* CdTe (cadmium telluride), -0.5% biaxial strain in the (001) plane: HSE06@PBE calculated E_g 1.44 eV; vs observed: unstrained CdTe (zinc blende, F-43m): band gap = 1.47 eV (298 K)
* BaHgO₂ (No. 166): DFT-LDA calculated E_g 2.22 eV
* AlBNP (P3m1): DFT (PBEsol) calculated E_g 1.13 eV
* stishovite (SiO2) (P42/mnm): r2SCAN meta-GGA calculated E_g 6.31 eV; vs observed: optical gap = 8.75 eV (single crystal, 290 K, optical absorption threshold)